Calculated properties

formula  space group  system  functional  remark  volume [Å³/atom]  expt.
InAlZnO₄  R3m  -1% biaxial strain parallel to (0001)  PBE  -  11.5  -
MnCoAs  Pmm2  -  MACE-MPA-0 (machine-learned potential)  -  13.1  -
NiAl₃  Cmmm  -  AM05  -  13.9  -
Al₂NP  R3m  +0.8% axial strain in the [11̄00] direction  PET-OMat-S (machine-learned potential)  -  15.3  -
Cd2NF  P-3m1  -  PBE  -  15.4  -
In₃PAsSb  Cm  -  optB88-vdW  -  31.0  -
Fe₃Pt₂Ni₃  P4mm  -3% axial strain in the [110] direction  PBEsol  -  11.9  -
Eu2Cr2MoSi4  P21/c  -  PBE+U  -  17.4  -
CrNbSe₄  Cmmm  -  PBEsol  -  21.4  -
Cd₂Zn₂S₃Se  P3m1  -  AM05+U  -  22.6  -
CoPt  Pm3̄m  -  LDA  -  12.8  CoPt (P4/mmm): volume 13.34 Å³/atom (diffraction)
FeNiB₂  Amm2  -  PBEsol  -  7.7  -
Cu4SbAs  P4mm  +1.5% biaxial strain in the (001) plane  PBE  -  15.8  -
Na₃BiO₄  Cmmm  -2.4% biaxial strain parallel to (001)  PBE  -  13.3  unstrained Na3BiO4 (P2/c): volume 13.08 Å³/atom (diffraction)
SnGe₂SiO₈  P3m1  -  AM05  -  22.1  -
Lu₂O₃  P3̄m1  -  PBE  -  12.5  Lu2O3 (I213): volume 14.02 Å³/atom (diffraction)
YHf₂TaO₈  I4̄  -  MACE-MPA-0 (machine-learned potential)  -  11.9  -
Hf₃Si₃N₈  Imm2  -  LDA  -  11.0  -
W₃MoGe₂Si₆  C2/m  -2% biaxial strain parallel to (100)  r2SCAN  -  13.4  -
Sn₄Se₃S₅  Cm  -  PET-MAD-S 1.6+D3(BJ) (machine-learned potential)  -  24.1  -
TaNbC₂  P4/mmm  -  PBEsol  -  11.0  -
CaPbTi₂O₆  I4mm  -  PBE+U  -  13.4  -
SrZnAl₂As  P3m1  -  BLYP  -  25.3  -
B₂NP  P6̄m2  -  LDA  -  11.8  -
PbSn₄S₅  I4/mmm  +1.5% biaxial strain parallel to (001)  PET-OMAD-S (machine-learned potential)  -  24.7  -
CrMoN₂  P6̄m2  -  MACE-MPA-0 (machine-learned potential)  not the ground state  9.5  -
NiZnSn2  P-3m1  -2% biaxial strain in the (0001) plane  r2SCAN  -  18.5  -
A15 V₃Ga  -  -  PBEsol  -  13.2  -
WMoO₆  P2₁/m  P21/m site ordering, fraction of unlike pairs = 33%  rev-vdW-DF2  -  12.7  -
dolomite-type MgCdC2O6  R-3  -  MACE-MPA-0 (machine-learned potential)  -  10.7  volume 10.30 Å³/atom (diffraction)
TaVO5  P21/m  -1% biaxial strain in the (100) plane  PBE  -  13.1  unstrained TaVO5 (Pnma): volume 16.19 Å³/atom (diffraction)
Ta₃NbN₄  C2/m  -  PBEsol  -  10.5  -